{"formula": "InBSb2", "sg": "P-4m2", "xc": "PET-OMAD-S (machine-learned potential)", "bulk modulus [GPa]": 62}
{"formula": "rock salt CZr", "case": "+1.12% shear strain between [110] and [001]", "xc": "DFT-PBEsol", "electron-phonon coupling constant λ": 0.173, "electrons' mean free path at 300 K [nm]": 22.00}
{"formula": "tetragonal ordered Sc0.5In0.5N", "sg": "P-4m2", "case": "+2% biaxial strain in the (001) plane", "xc": "mBJ", "computed smallest direct gap [eV]": 2.966}
{"formula": "rhombohedral N2SiZn", "sg": "R-3m", "xc": "PBE+D3", "mean electron effective mass [electron masses]": 0.43}
{"formula": "rock salt CTi", "xc": "DFT-PBEsol", "volume [Å³ per atom]": 10, "observed": "volume 10.13 Å³/atom (diffraction)"}
{"formula": "cubic B6Y", "sg": "Pm-3m", "xc": "DFT-PBE", "density of states within about 0.2 eV of the Fermi level [states/eV per atom]": 0.121}
{"formula": "ZnSe", "sg": "Fm-3m", "xc": "LAK", "formation energy [eV per atom]": -0.5, "observed": "ZnSe (F-43m): formation enthalpy -163 kJ/mol"}
{"formula": "cubic ordered Zr0.75Hf0.25", "sg": "Pm-3m", "xc": "PET-OMAD-S (machine-learned potential)", "lowest optical phonon at the zone centre (negative if imaginary) [cm⁻¹]": 108.2}
{"formula": "perovskite KO3Ta", "case": "+2% biaxial strain in the (001) plane, other dimensions held", "xc": "PW91", "computed smallest direct gap [eV]": 2.644, "observed": "unstrained KO3Ta (Pm-3m): smallest direct gap 4.35 eV (single crystal, spectroscopic ellipsometry)"}
{"formula": "cristobalite-type BPO4", "sg": "I-4", "case": "+1% biaxial strain in the (110) plane", "xc": "DFT-PBEsol", "volume [Å³ per atom]": 11, "observed": "unstrained BPO4 (I-4): volume 10.38 Å³/atom (diffraction)"}
{"formula": "Cd2STe", "sg": "P-4m2", "xc": "PET-OMat-S (machine-learned potential)", "volume [Å³ per atom]": 31}
{"formula": "ringwoodite (Mg2O4Si)", "case": "+1.6% uniaxial strain along [001]", "xc": "DFT-PBEsol", "energy relative to the unstrained cell [meV/atom]": 1.846, "uniaxial stress, positive in tension [GPa]": 4.131}
{"formula": "tetragonal Co2Si2Zr", "sg": "I4/mmm", "case": "at 5 GPa", "xc": "DFT-PBEsol", "change in volume [%]": -2.350}
{"formula": "wurtzite CSi", "case": "-0.75% biaxial strain in the (10-10) plane", "xc": "HSE06@PBE", "computed band gap [eV]": 3.2, "observed": "unstrained CSi (2H, P63mc): band gap 3.2 eV"}
{"formula": "zinc blende AlP", "sg": "F-43m", "case": "-4.5% biaxial strain in the (001) plane, other dimensions held", "xc": "PET-MAD-S 1.6 (machine-learned potential)", "energy relative to the unstrained cell [meV/atom]": 52.65, "mean in-plane stress, positive in tension [GPa]": -10.12}
{"formula": "Na2BrCl", "sg": "P4/mmm", "xc": "DFT-PBE", "computed band gap [eV]": 4.4}